Within PET-OMAD-S (machine-learned potential), tetragonal CsCaIBr2 (P4/mmm) is found to have a volume per atom of 38.8 Å3/atom. Within DFT-PBE, monoclinic ordered AlTa0.5Nb0.5O4 (Cm) (biaxially strained by -1% in the (001) plane) is found to have a calculated electronic band gap of 3.32 eV. Within optB88-vdW, rhombohedral InAlO3 (R32) (under uniaxial strain of +2.25% in the [0001] direction) is found to have a strain energy of 4.064 meV atom⁻¹ and a uniaxial tensile stress (negative in compression) of 5.272 GPa. tetragonal FeCoNi6 (P4/mmm) was studied in MEAM (force field), where its lowest optical phonon frequency at Γ (imaginary shown as negative) equals 145.5 cm⁻¹. monoclinic ordered Ga0.5Al0.5As0.875Sb0.125 (Pm) (under uniaxial strain of -2% in the [001] direction) was studied in DFT-PBEsol, where its calculated electronic band gap equals 0.41 eV. monoclinic Sb2O5 (P21/c) was studied in DFT-r2SCAN (remark: doubtful), where its electron band mass equals 0.25 m₀. antiperovskite Sc3InB (Pm-3m) was studied in DFT-r2SCAN, where its volume per atom equals 20.6 Å3/atom. As measured, it has a volume of 18.96 Å³/atom (diffraction). KLiMnF4 (P63) was studied in PBE+U, where its unit-cell parameter a equals 5.591 Å and its unit-cell edge length c equals 9.393 Å. Within RPBE, Li7BiO6 (R3) (on the lattice of Li7TaO6) is found to have a calculated electronic band gap of 2.30 eV. Within DFT-PBEsol, rhombohedral PtCoOSe (R3m) is found to have a volume per atom of 13.5 Å3/atom. A 2D sheet of GeBi2Te4 (isotropic in-plane strain of +1.6%) was studied in DFT-PBEsol (remark: without LO-TO splitting), where its highest phonon wavenumber at q = 0 (without LO–TO splitting) equals 171 cm⁻¹. Within DFT-r2SCAN, delta-AuSn (P63/mmc) is found to have a unit-cell parameter a of 4.359 Å, a unit-cell edge length c of 5.600 Å, a density ρ of 11.38 g cm⁻³, an average distance from each atom to its closest neighbor of 2.840 Å, a shortest center-to-vertex distance in the Sn coordination polyhedron of 2.880 Å and a longest Sn bond length in the first coordination shell of 2.880 Å. In experiments on it, a = 4.31, c = 5.51 Å (NiAs type) and the density is 11.6 g/cm³ (NiAs type).